Calculated properties

r2SCAN meta-GGA predicts that cubic Tl2SbBi (F-43m, cubic) has a heat of formation of 0.1 eV per atom. MACE-MPA-0 (machine-learned potential) gives trigonal Hg3Ti9CN2 (P-3m1, trigonal) (remark: without LO-TO splitting) an ω_max(Γ) of 512 cm^-1. evGW0@r²SCAN gives Sr3GeO (Pnma) (-2.4% uniaxial strain along [010]) (remark: doubtful: the k-mesh, or the interpolation on it, may be too coarse) a calculated minimum direct energy gap of 0.714 eV. r2SCAN meta-GGA predicts that tetragonal Fe3Ta2La (P4/mmm, tetragonal) (ferromagnetic configuration) has a magnetic moment per atom of 0.3 Bohr magnetons per atom. r2SCAN meta-GGA predicts that hexagonal KCs5Sb2 (P-6m2, hexagonal) has an electron effective mass m* of 0.20 m0. PET-OMat-S (machine-learned potential) predicts that tetragonal Al3CoNi2 (P4/mmm, tetragonal) has a heat of formation of -0.6 eV per atom. r2SCAN meta-GGA predicts that orthorhombic TeSeO4 (Ima2, orthorhombic) has an electron effective mass m* of 0.51 m0. SCAN0 gives tetragonal TaAg2LiSe4 (I-4, tetragonal) a calculated electronic band gap of 2.9 eV. HSE06+BSE predicts that trigonal ZnHgMg2Te4 (P3m1, trigonal) has a median optical transition energy E_med of 4.043 eV. r2SCAN meta-GGA predicts that cubic MoMnBa2O6 (Fm-3m, cubic) (at 10 GPa) has a magnetic moment per atom of 0.5 Bohr magnetons per atom. DFT (PBEsol) gives Sr2ScPt4Ga3 (P-4m2) a near-Fermi-level density of states (DOS, window half-width ≈ 0.2 eV) of 0.484 states/eV per atom. r2SCAN meta-GGA gives cubic HfOS (hafnium oxysulfide) (P213, cubic) a total (electronic + ionic) dielectric constant of 15. TPSS gives orthorhombic Hg3PbS2Se2 (Fmm2, orthorhombic) a calculated electronic band gap of 1.0 eV. DFT (PBEsol) predicts that tetragonal CuCs5O2Te (P4/mmm, tetragonal) has a B0 of 20 GPa. PET-OMat-S (machine-learned potential) predicts that cubic Li7Nb (Fm-3m, cubic) has a heat of formation of 0.3 eV per atom. DFT (PBEsol) predicts that hexagonal CuTi6P2 (P-62m, hexagonal) has a B0 of 159 GPa. r²SCAN+SOC predicts that orthorhombic PbCa3H2 (Cmcm, orthorhombic) has a volume of 22 Å³ per atom. Experimentally, it has a volume of 22.45 Å³/atom (296 K, diffraction). r2SCAN meta-GGA predicts that trigonal Sn2CaS3 (P-3m1, trigonal) has a B0 of 60 GPa. HSE06 hybrid DFT predicts that NaH3NBr (P21) has a calculated electronic band gap of 5.3 eV. DFT (PBEsol) predicts that tetragonal Ga5SiTe4 (I4/m, tetragonal) (remark: without LO-TO splitting) has an ω_max(Γ) of 325 cm^-1. DFT (PBEsol) predicts that monoclinic TiSc4AsTe2 (P2/m, monoclinic) (remark: not the ground state) has a B0 of 63 GPa. DFT-LDA predicts that rhombohedral CdS (cadmium monosulfide) (R3m, rhombohedral) has a calculated minimum direct energy gap of 0.874 eV. Experiment gives CdS (P63mc) a band gap of 2.4 eV (bulk). SOGGA gives tetragonal Co4SrBaP8 (P4/mmm, tetragonal) a calculated electronic band gap of 0.0 eV. r2SCAN meta-GGA predicts that tetragonal Bi2HgSn2 (I4/mmm, tetragonal) has a volume of 36 Å³ per atom. AM05 gives rock-salt InP (Fm-3m) (-0.5% biaxial strain in the (001) plane) a volume of 21 Å³ per atom. As measured, unstrained InP (F-43m) has a volume of 25.41 Å³/atom (diffraction). PET-OMat-S (machine-learned potential) gives tetragonal Bi2Mg4N (I4/mmm, tetragonal) a B0 of 58 GPa. HSE06 hybrid DFT predicts that elpasolite GaKCs2F6 ([001] axis strained uniaxially by +3%) has a calculated minimum direct energy gap of 8.379 eV, a strain energy Es of 2.231 meV per atom and a tension-positive uniaxial stress of 1.393 GPa. r²SCAN+D3(BJ) gives monoclinic C16H11BrO (P21/c, monoclinic) (at 0.5 GPa) a volume of 10 Å³ per atom. As measured, C16H11BrO (P21/c) at ambient pressure has a volume of 10.64 Å³/atom (153 K, diffraction). PET-OMAD-S (machine-learned potential) gives MnP-type palladium monogermanide (at 5 GPa) a volume of 15 Å³ per atom. In the lab, PdGe (Pnma) at ambient pressure shows a volume of 15.75 Å³/atom (diffraction). r2SCAN meta-GGA predicts that hexagonal PtNi3 (P63/mmc, hexagonal) (cell parameters taken from Ni3Fe) has a near-Fermi-level density of states (DOS, window half-width ≈ 0.2 eV) of 1.248 states/eV per atom, a spin polarization around the Fermi energy of -77.45 %, a largest single-site spin moment (m_max) of 0.772 Bohr magnetons and an orbital moment of the most magnetic element of 0.018 Bohr magnetons. MACE-MPA-0 (machine-learned potential) predicts that AgHfNbC (P2/m) has a B0 of 119 GPa. HSE06 hybrid DFT predicts that a sheet of CrOCl (+0.5% uniaxial strain in its plane, at right angles to a shortest lattice vector) has an E_vac − E_VBM of 7.7 eV.